DFT results

Crystal & Symmetry & Case & Functional & Remark & Result & measured \\
\hline
uranium trisilicide & Pm-3m, No. 221 & - & r²SCAN & - & V/N 16.3 Å^3/atom & volume = 16.36 Å³/atom (diffraction) \\
(1 0 1)-oriented AgCd$_2$AlSe$_4$ surface & I-42m, No. 121 & - & r2SCAN+rVV10 & may be polar & γ$_{surf}$ 0.67 J/m² & - \\
ZnSbI & Cmcm, No. 63 & - & rev-vdW-DF2 & - & volumetric mass density 5.07 g/cm^3; energy above the lowest-energy combination of other phases 6 meV per atom & - \\
zircon-type scandium arsenate & I4$_1$/amd, No. 141 & - & r²SCAN & - & theoretical band gap 4.70 eV & - \\
CeRuRh & Imma, No. 74 & - & r²SCAN & - & bulk elastic modulus 169 GPa & - \\
Zr36B18PN18 & Pm & no spin & r²SCAN & - & volumetric mass density 6.63 g/cm^3; cohesive energy (E$_{coh}$) 6.90 eV/atom; N(E$_F$) 0.309 per eV per atom & - \\
InSiO$_3$ & P-31m, No. 162 & - & r²SCAN & - & volumetric mass density 4.75 g/cm^3; energy above the lowest-energy combination of other phases 74 meV per atom; cohesive energy (E$_{coh}$) 5.49 eV/atom & - \\
Sc2V2O7 & C2/m & - & r2SCAN+U+rVV10 & - & volumetric mass density 3.63 g/cm^3; energy above the lowest-energy combination of other phases 38 meV per atom & - \\
Rb$_2$PbO$_3$ & Cmc2$_1$, No. 36 & - & r2SCAN+rVV10 & - & volumetric mass density 5.91 g/cm^3; energy above the lowest-energy combination of other phases -42 meV per atom; cohesive energy (E$_{coh}$) 3.62 eV/atom & Rb2PbO3 (Pnma): density = 5.84 g/cm³ (single crystal, X-ray density, X-ray diffraction) \\
cinnabar-type HgSe & P3221 & Na on Hg's site & r2SCAN+rVV10, against HSE06's band edges & - & E$_A$ − E$_V$ 0.34 eV; energy separation between the deepest defect level and the nearest band edge 0.34 eV; photon energy ħω_max at the maximum of the defect emission band 0.78 eV; classical carrier capture barrier ΔE$_b$ 0.49 eV & - \\
ordered In$_{0.5}$Ga$_{0.5}$AlO$_{3}$ & Cm, no. 8 & - & r²SCAN & - & bulk elastic modulus 173 GPa & - \\
Be$_2$Ge$_2$As$_3$P & C2, No. 5 & - & HSE & - & net magnetic moment μ 0.00 Bohr magnetons per atom & - \\
(2 0 -1)-oriented Cu$_8$Ga$_7$SbO$_{16}$ surface & C2/m, No. 12 & - & r²SCAN & - & γ$_{surf}$ 0.52 J/m² & - \\
BaGa$_4$O$_7$ & C2/c, No. 15 & substitutional As on the Ga site & the study of a defect in HSE06 (with r2SCAN's lattice and size correction) & - & E$_C$ − E$_D$ (HSE06) 1.96 eV; min(E$_T$ − E$_V$, E$_C$ − E$_T$) for the deepest defect level in HSE06 1.96 eV & - \\
VHSe$_2$ & P6$_3$/mmc, No. 194 & - & r2SCAN+rVV10 & - & volumetric mass density 5.79 g/cm^3; energy above the lowest-energy combination of other phases 29 meV per atom; cohesive energy (E$_{coh}$) 3.79 eV/atom & - \\
Gd$_2$HfN$_3$ & P-3m1, No. 164 & - & r²SCAN & the magnetic order is undecided & maximum magnetic moment on an individual atom 6.91 Bohr magnetons; saturation magnetic polarisation J$_s$ 0.00 T; spin polarization ratio at the Fermi energy (absolute value) 0.00 %; ferromagnetic stabilization energy relative to the lowest competing magnetic order -3 meV per magnetic atom & - \\
A15 Mo3Si & Pm-3n & - & r2SCAN+rVV10 & - & net magnetic moment μ 0.00 Bohr magnetons per atom & - \\
Mg$_2$Rh$_5$GeB$_2$ & P4/mbm, No. 127 & - & r²SCAN & - & particle elongation (Gibbs–Wulff construction) 1.07; particle flatness (Wulff model) 1; percentage of total facet area from the dominant form in the equilibrium morphology 31 %; average surface energy of the equilibrium crystal shape 1.939 J/m²; ΔE$_f$ (5 nm particle) -0.488 eV/atom; particle sphericity from the Wulff construction 0.95 & - \\
Bi$_5$CoFe$_4$O$_{15}$ & R3c, No. 161 & - & r²SCAN & - & maximum magnetic moment on an individual atom 3.76 Bohr magnetons; saturation magnetic polarisation J$_s$ 0.00 T; ferromagnetic stabilization energy relative to the lowest competing magnetic order -220 meV per magnetic atom & - \\
Lu$_7$Y$_8$VO$_{16}$(O$_2$)$_8$ & Cm, No. 8 & - & r²SCAN & - & V/N 12.3 Å^3/atom & - \\
Sr$_{24}$TaW$_7$O$_{48}$ & P-1, No. 2 & - & r2SCANh & the magnetic order is undecided & net magnetic moment μ 0.01 Bohr magnetons per atom & - \\
(1 0 0)-oriented lead phosphate surface & C2/c, No. 15 & - & r²SCAN & - & semi-local DFT ionization potential (IP) 5.62 eV; electron affinity (semilocal DFT) 1.54 eV & - \\
Sr2ZnGe2O7 & P-421m & - & r²SCAN & - & electronic part of the relative permittivity at the r²SCAN level 3.06 & - \\
Ta$_4$Co$_4$Si$_7$ & I4/mmm, No. 139 & - & r²SCAN & the magnetic order is undecided & maximum magnetic moment on an individual atom 0.18 Bohr magnetons; saturation magnetic polarisation J$_s$ 0.00 T; spin polarization ratio at the Fermi energy (absolute value) 0.00 %; ferromagnetic stabilization energy relative to the lowest competing magnetic order -1 meV per magnetic atom & - \\
triplite-type Co$_2$(PO$_4$)F & - & element: Co & r2SCAN+U+V & - & average linear-response Hubbard U (r2SCAN) 6.99 eV; r2SCAN linear-response inter-site V averaged over the ligands 1.05 eV & - \\
RbGdHgSe$_3$ & Cmcm, No. 63 & - & r²SCAN & - & bulk elastic modulus 25 GPa & - \\
(0 1 0)-oriented KCu$_2$NbSe$_4$ surface & Ama2, No. 40 & - & r2SCAN+rVV10 & - & electron affinity (semilocal DFT) 2.96 eV; semi-local DFT ionization potential (IP) 4.56 eV & - \\
Bi$_{14}$CrO$_{24}$ & P1, No. 1 & - & r²SCAN & with most of the surface rearranged & particle flatness (Wulff model) 1.01; percentage of total facet area from the dominant form in the equilibrium morphology 23 % & - \\
Sr$_2$Mg(BO$_3$)$_2$ & C2/m, No. 12 & - & r²SCAN & - & V/N 11.3 Å^3/atom & volume = 11.35 Å³/atom (113 K, diffraction) \\
Zr2InN & P63/mmc & (10-10) surface & RPBE & - & RPBE ΔE$_{ads}$(*H) -0.57 eV; RPBE ΔE$_{ads}$(*O) -1.81 eV; ΔE_H* − ΔE_O* (RPBE) 1.24 eV & - \\
(01-12)-oriented Tm$_3$Mg$_2$Al surface & P-3m1, No. 164 & - & r²SCAN & - & work function 3.83 eV & - \\
scandium(III) telluride & P-3m1, No. 164 & - & r2SCAN+rVV10 & - & net magnetic moment μ 0.00 Bohr magnetons per atom & - \\